## cubic zirconium(III) nitride
PET-OMat-S (machine-learned potential) results
volume: 12.1 Å3/atom
experiment: volume 11.99 Å³/atom (diffraction)

## ScNbO4 (Cmmm)
r²SCAN results
volume: 11.9 Å3/atom

## ZrCl4 (P2/c)
PBE+D3(BJ) results
volume: 27.6 Å3/atom
experiment: volume 27.82 Å³/atom (diffraction)

## bcc elemental tantalum
PBE results
volume: 18.3 Å3/atom
experiment: volume 18.01 Å³/atom (diffraction)

## cubic Ca₃Pb (Pm3̄m)
PBEsol results
volume: 31.1 Å3/atom

## monoclinic MoReS₂TeSe (Pm), 1:1 superlattice
rev-vdW-DF2 results
volume: 20.3 Å3/atom

## aluminium arsenide
PBE results
volume: 23.5 Å3/atom
experiment: volume 22.67 Å³/atom (diffraction)

## orthorhombic InAlN₂ (Pmn2₁)
PET-OMAD-S (machine-learned potential) results
volume: 12.7 Å3/atom

## trigonal In₂AlBN₄ (P3m1), 1:1 superlattice
PW91 results
volume: 12.3 Å3/atom

## MoWGe2Si2 (Amm2), 1 + 1 superlattice
LDA results
volume: 13.9 Å3/atom

## orthorhombic HfTiSiGe (Pmmm), 1:1 superlattice
PBEsol results
volume: 16.4 Å3/atom

## tetragonal SnSi₂ (I4₁/amd)
PET-OMat-S (machine-learned potential) results
volume: 25.1 Å3/atom